DFT results

Formula; Space group; Case; Method; Remark; Computed bandgap [eV]; lab value
PdNbSi; Pnma; +1.2% isotropic strain within the (010) plane; HSEsol+SOC; -; 0.00; -
In6AgCuNi4; P2/m; +2.4% axial strain along [100] at fixed cross-section; PBEsol; -; 0.00; -
ZnHg4SeTe4; I-4m2; -2% isotropic strain within the (001) plane; HSE06; -; 0.17; -
beta-MnO2; P42/mnm; +0.75% biaxial strain in the (001) plane; HSE06; -; 1.72; unstrained MnO2 (P42/mnm): band gap 0.26 eV (powder)
Mo3HfSe2Te6; P3m1; -; HSE06; -; 0.00; -
Cs4ZnCdSb2H2; Pm; -0.5% uniaxial strain along [001]; HSE06; -; 1.91; -
In2TeS; Ima2; +2.4% isotropic strain within the (001) plane; HSE06; -; 0.58; -
Cu2Ga2Sr3O5Se2; I4/mmm; +1% axial strain along [100] at fixed cross-section; r2SCAN; -; 0.15; -
LaMnAl4; Pmma; -; r2SCAN; -; 0.00; -
C4H7BrINS2; Cc; at 12 GPa; DSH; -; 3.88; -
TaNbVWTe8; Cm; +3% biaxial strain in the (100) plane; rVV10; -; 0.00; -
Sn2IrLiO6; R3; in the unit cell of LiIrPb2O6; r2SCAN; doubtful: the gap is so narrow that the bands may be crossed or inverted; 0.04; -